compound; space group; system; functional; remark; result; experiment
Ag8Cr; #139; -; HSE; -; "density of states within about 0.2 eV of the Fermi energy 0.233 states/eV per atom; degree of spin polarisation around E_F -11.76 %; largest local spin magnetic moment μ_spin 4.250 Bohr magnetons"; -
Cr2WMoN4; P-6m2; (11-20) surface, 4.2 Å film; HSE; -; density of states within about 0.2 eV of the Fermi energy 0.333 states/eV per atom; -
InScSr; #129; -; GGA-PBEsol; -; "density of states within about 0.2 eV of the Fermi energy 0.698 states/eV per atom; G_H 17.63 GPa; VRH Young's modulus 45.51 GPa; elastic stiffness c11 58.36 GPa; elastic stiffness c12 16.74 GPa; elastic stiffness c13 30.99 GPa"; -
BCuTi; #63; -; r²SCAN; -; density of states within about 0.2 eV of the Fermi energy 0.340 states/eV per atom; -
Au2BiInSn; #12; -; r2SCAN+rVV10; -; density of states within about 0.2 eV of the Fermi energy 0.396 states/eV per atom; -
AlSiTa; #153; (0001) facet, 13.5 Å film; MS-B86bl; -; density of states within about 0.2 eV of the Fermi energy 0.485 states/eV per atom; -
Ba2Au2Sn; Immm; (010) surface, 12.8 Å film; GGA-PBEsol; -; density of states within about 0.2 eV of the Fermi energy 0.446 states/eV per atom; -
Ga3NPSb; #44; (100) facet, 3.7 Å film; HSE03; -; density of states within about 0.2 eV of the Fermi energy 0.168 states/eV per atom; -
AgAu; #51; (001) facet, 10.0 Å film; rev-vdW-DF2; -; density of states within about 0.2 eV of the Fermi energy 0.283 states/eV per atom; -
HfNbZr3; -; (010)-oriented film, about 14 Å thick (on the ordered crystal's own axes); HSE03; -; density of states within about 0.2 eV of the Fermi energy 1.090 states/eV per atom; -
Zr2Ti3Ni2; C2/m; -; r²SCAN; -; density of states within about 0.2 eV of the Fermi energy 0.973 states/eV per atom; -
HfZr2NbN4; R-3m; (11-20) surface, 4.8 Å film; GGA-PBEsol; -; density of states within about 0.2 eV of the Fermi energy 0.644 states/eV per atom; -
AgAlY; #187; (11-20) facet, 6.9 Å film; r2SCAN+D3(BJ)-ATM; doubtful: the cells may differ in a second way, such as a distortion that only some of them made, so their differences needn't come from the stated change; density of states within about 0.2 eV of the Fermi energy 0.756 states/eV per atom; -
BFeSr; #129; -; GGA-PBEsol; -; "density of states within about 0.2 eV of the Fermi energy 0.756 states/eV per atom; degree of spin polarisation around E_F -40.20 %; largest local spin magnetic moment μ_spin 0.714 Bohr magnetons"; -
Ag3Au4Sn2; #12; (100) facet, 13.1 Å film; DFT-LDA; -; density of states within about 0.2 eV of the Fermi energy 0.309 states/eV per atom; -
BCo6Sn2; #225; (111) facet, 4.3 Å film; GGA-PBEsol; -; "density of states within about 0.2 eV of the Fermi energy 1.537 states/eV per atom; largest local spin magnetic moment μ_spin 1.015 Bohr magnetons"; -
F6KPt; #166; (11-20) facet, 3.8 Å film; HSE; doubtful: the cells may be in different spin or electronic states, so their differences needn't come from the stated change; density of states within about 0.2 eV of the Fermi energy 0.508 states/eV per atom; -
GeHfV; #129; -; DFT-LDA; -; density of states within about 0.2 eV of the Fermi energy 0.426 states/eV per atom; -
Bi2PTi6; -; (10-10)-oriented film, about 12 Å thick (on the ordered crystal's own axes), with Sc for the outermost Ti; r²SCAN; -; "density of states within about 0.2 eV of the Fermi energy 0.667 states/eV per atom; degree of spin polarisation around E_F 11.01 %; largest local spin magnetic moment μ_spin 0.557 Bohr magnetons"; -
Hf4PSi; #124; (101) facet, 6.0 Å film; r²SCAN; -; density of states within about 0.2 eV of the Fermi energy 0.675 states/eV per atom; -
Tm; #225; -; LDA+U; -; "density of states within about 0.2 eV of the Fermi energy 7.542 states/eV per atom; mean carrier speed at the Fermi energy 0.570 10⁵ m/s; degree of spin polarisation around E_F -85.44 %; largest local spin magnetic moment μ_spin 1.222 Bohr magnetons"; Tm (phase not stated): ordered moment 7 μB (for Tm, 4.2 K, 4 up 3 down antiphase structure, neutron diffraction)
Mo3Ta; #225; (110) facet, 11.2 Å film; HSE; -; density of states within about 0.2 eV of the Fermi energy 0.568 states/eV per atom; -
Pd3Se; #63; (110) facet, 4.5 Å film; BLYP; -; density of states within about 0.2 eV of the Fermi energy 0.979 states/eV per atom; -
Ag2BaIn2; #129; (100) facet, 9.5 Å film; r²SCAN; -; density of states within about 0.2 eV of the Fermi energy 0.728 states/eV per atom; -
Ca2ScPd3; -; (101) film, about 10 Å thick (on the ordered crystal's own axes); DFT-LDA; -; density of states within about 0.2 eV of the Fermi energy 0.613 states/eV per atom; -
Pt3Tm; #221; (111) facet, 4.7 Å film; GGA-PBEsol; doubtful; density of states within about 0.2 eV of the Fermi energy 3.058 states/eV per atom; -
AsBaSb; #156; (11-20) facet, 9.6 Å film; MVS; -; density of states within about 0.2 eV of the Fermi energy 0.404 states/eV per atom; -
MnP-type AsFe; #62; -; GGA-PBEsol; not the ground state; "density of states within about 0.2 eV of the Fermi energy 0.748 states/eV per atom; degree of spin polarisation around E_F -64.16 %; largest local spin magnetic moment μ_spin 0.511 Bohr magnetons"; ordered moment 0.5 μB (orthorhombic MnP-type, powder, for Fe, 12 K, neutron diffraction)
Y5PdIn4; P4/mmm; (101) surface, 13.8 Å film; r²SCAN; -; density of states within about 0.2 eV of the Fermi energy 0.740 states/eV per atom; -
Nb4CuGaC2; P-6m2; (11-20) surface, 4.7 Å film; GGA-PBEsol; -; density of states within about 0.2 eV of the Fermi energy 0.590 states/eV per atom; -
AsHfPd; #189; (10-10) facet, 17.2 Å film; r2SCAN+SOC; -; density of states within about 0.2 eV of the Fermi energy 0.592 states/eV per atom; -
HfMoN; #129; -; sX-LDA; -; density of states within about 0.2 eV of the Fermi energy 0.315 states/eV per atom; -